Within hybrid DFT (HSE06), Cd3Zn3Se5Te in No. 8 is found to have a lattice parameter along the a axis of 14.10 Å, a lattice parameter b of 4.236 Å, a length of lattice vector c of 11.98 Å, a crystal density of 5.424 g cm⁻³, a mean distance to the closest neighbouring atom of 2.528 Å and a conventional unit-cell parameter β of 115.4 deg. Within DFT (r2SCAN), PdCuF6 in No. 148 is found to have a lattice parameter along the a axis of 4.952 Å and a length of lattice vector c of 13.55 Å. Within DFT (r2SCAN), Ti3NiS6 in No. 148 is found to have a lattice parameter along the a axis of 5.883 Å and a length of lattice vector c of 16.93 Å. In the lab, it shows a = 5.88, c = 16.98 Å (diffraction). Within DFT (r2SCAN), Ag substituting for Cu (site 2 of 2) in Cu2ZnSiS4 in Pc (1 in 8) is found to have a lattice parameter along the a axis of 6.155 Å, a lattice parameter b of 6.420 Å, a length of lattice vector c of 9.616 Å, a ⟨dNN⟩ (dopant site, 4-fold coordination) of 2.485 Å and a relative change in volume per atom of 1.908 %. rubidium carbodiimide in No. 12 was studied in hybrid DFT (HSE06), where its lattice parameter along the a axis equals 6.104 Å, its lattice parameter b equals 6.040 Å and its length of lattice vector c equals 6.044 Å. Within DFT-PBEsol, MgCdZn2Se4 in Cm is found to have a lattice parameter along the a axis of 7.118 Å, a lattice parameter b of 4.112 Å, a length of lattice vector c of 13.74 Å, a crystal density of 4.891 g cm⁻³, a mean distance to the closest neighbouring atom of 2.483 Å and a Se–neighbour distance averaged over the 4 closest atoms of 2.526 Å. Within hybrid DFT (HSE06), CdSn4Se5 in No. 87 is found to have a lattice parameter along the a axis of 9.423 Å, a length of lattice vector c of 5.995 Å, a crystal density of 6.128 g cm⁻³, a mean distance to the closest neighbouring atom of 2.873 Å and a shortest interatomic distance of 2.847 Å. Gallium at the silicon position in Ag2CdSiS4 in No. 31 (1 of 4 replaced) was studied in DFT (r2SCAN), where its lattice parameter along the a axis equals 7.649 Å, its lattice parameter b equals 7.079 Å, its length of lattice vector c equals 6.618 Å, its ⟨dNN⟩ (dopant site, 4-fold coordination) equals 2.272 Å and its relative change in volume per atom equals 0.682 %. Within DFT (r2SCAN), silver at the cobalt position in Co2AlSi2 in No. 164 (1 of 12 replaced) is found to have a lattice parameter along the a axis of 3.935 Å, a length of lattice vector c of 4.622 Å, a ⟨dNN⟩ (dopant site, 11-fold coordination) of 2.603 Å and a relative change in volume per atom of 3.017 %. Ti4Al3 in No. 65 was studied in DFT (r2SCAN), where its lattice parameter along the a axis equals 5.148 Å, its lattice parameter b equals 8.917 Å and its length of lattice vector c equals 4.932 Å. CdZnO2 in No. 65 was studied in DFT (r2SCAN), where its lattice parameter along the a axis equals 7.892 Å, its lattice parameter b equals 8.715 Å and its length of lattice vector c equals 3.382 Å. Within hybrid DFT (HSE06), AcGaF6 in No. 166 is found to have a lattice parameter along the a axis of 7.161 Å, a length of lattice vector c of 6.961 Å, a crystal density of 6.620 g cm⁻³, a mean distance to the closest neighbouring atom of 1.983 Å and a shortest interatomic distance of 1.886 Å.